First-principles data

tetragonal YCu3P in P4mm, no. 99 | rSCAN | calculated band gap: 0.00 eV
orthorhombic MnFeB2 in Amm2, no. 38, (001)-plane biaxial strain: +1.5% | HISS | net moment: 1.38 μB per atom [experiment: unstrained MnFeB2 (alloy, Pnma): saturation moment per atom = 0.6816 μB (magnetometry)]
tetragonal Tl2CdZnF6 in P4/mmm, no. 123, at a pressure of 8 GPa | SCAN+rVV10 | volume: 14.2 Å³ per atom
trigonal Ge3SeTe2 in P3m1, no. 156, (0001)-plane biaxial strain: -1.2% | DFT-PBEsol | energy relative to the unstrained cell: 2.398 meV/atom | mean in-plane stress, positive in tension: -1.313 GPa
monoclinic TaPt5 in C2/m, no. 12 | r2SCAN+SOC | density of states within about 0.2 eV of the Fermi level: 0.588 states/eV per atom
hexagonal PtSn, (0001)-plane biaxial strain: -1.5% | SG4 | lowest optical phonon at the zone centre (negative if imaginary): 87.70 cm⁻¹
triclinic NaAlSnTe3Se in P1, no. 1 | AM05 | energy of formation: -0.47 eV per atom
orthorhombic Ti3MoSi2 in Fmm2, no. 42, +2% [010] uniaxial strain | DFT-PBEsol | density of states within about 0.2 eV of the Fermi level: 0.786 states/eV per atom | energy relative to the unstrained cell: 5.310 meV/atom | uniaxial stress, positive in tension: 5.552 GPa
orthorhombic Al3As2Sb in Imm2, no. 44 | DFT-PBEsol | transverse speed of sound in a polycrystal: 3.000 km/s | elastic Debye temperature: 340.3 K
tetragonal Al4SnSiS2 in I-4, no. 82 | DFT-PBEsol | volume: 23.0 Å³ per atom
In2Ga2Sb3As in P3m1, +3% biaxial strain in the (0001) plane | DFT-r2SCAN | lattice constant a: 4.529 Å | lattice constant c: 14.38 Å | density: 5.261 g/cm³ | mean distance to the nearest neighbour: 2.694 Å | shortest distance from Sb to its first shell of neighbours: 2.665 Å | longest distance from Sb to its first shell of neighbours: 2.846 Å
tetragonal FePt3 in P4/mmm, no. 123 | rVV10 | net moment: 0.00 μB per atom [experiment: FePt3 (disordered, Fm-3m): saturation moment per atom = 1 μB (disordered by plastic deformation, 24.9 at.% Fe)]
orthorhombic Nb2PdSi2 in Immm, no. 71 | DFT-r2SCAN | density: 7.608 g/cm³ | mean distance to the nearest neighbour: 2.486 Å | lattice constant a: 3.770 Å | lattice constant b: 5.224 Å | lattice constant c: 7.724 Å | mean distance from the Nb site to its 15 nearest neighbours: 2.977 Å
A15 trichromium silicide | DFT-PBEsol | volume: 11.1 Å³ per atom [experiment: volume = 11.81 Å³/atom (diffraction)]
tetragonal Ga2Te5 (digallium pentatelluride) in I4/m, no. 87 | DFT-r2SCAN | static permittivity: 21.6
rhombohedral CsAcTeSe in R3m, no. 160 | DFT-PBEsol | volume: 40.8 Å³ per atom
trigonal Mg3Cu2 in P-3m1, no. 164, fixed Mg3Zn2 cell | DFT-PBEsol | resistivity times mean free path, ρλ (along c): 7.941 10⁻¹⁶ Ω m²
rhombohedral NbMo4 in R-3m, no. 166 | DFT-PBEsol | density of states within about 0.2 eV of the Fermi level: 0.509 states/eV per atom | shear modulus (Hill average): 116.7 GPa | Young's modulus (Hill average): 304.7 GPa | elastic constant C11: 407.9 GPa | elastic constant C12: 177.6 GPa | elastic constant C13: 197.3 GPa
trigonal MgTlSbCl6 in P312, no. 149 | DFT-PBEsol | calculated smallest direct gap: 3.042 eV
orthorhombic MgPb2S2Se in Immm, no. 71 | DFT-PBEsol (remark: doubtful) | mean electronic relative permittivity: 12.59 | long-wavelength refractive index (mean over directions): 3.549
Z-phase NbCrN | PBEsol+DMFT | largest lasting moment of a d shell in the paramagnet: 0.127 μB | largest instantaneous moment of a d shell: 1.915 μB | mass enhancement of the quasiparticles: 1.222
CuBiO4 in I-4 | DFT-r2SCAN | density: 6.530 g/cm³ | mean distance to the nearest neighbour: 1.857 Å | lattice constant a: 5.736 Å | lattice constant c: 5.201 Å | mean distance from the Bi site to its 4 nearest neighbours: 2.053 Å
tetragonal Pd2Au in I4/mmm, no. 139 | DFT (LDA) | density of states within about 0.2 eV of the Fermi level: 1.304 states/eV per atom | mean Fermi velocity: 3.087 10⁵ m/s
cubic YAuZnIn in F-43m, no. 216 | DFT-HSE06 | calculated band gap: 0.00 eV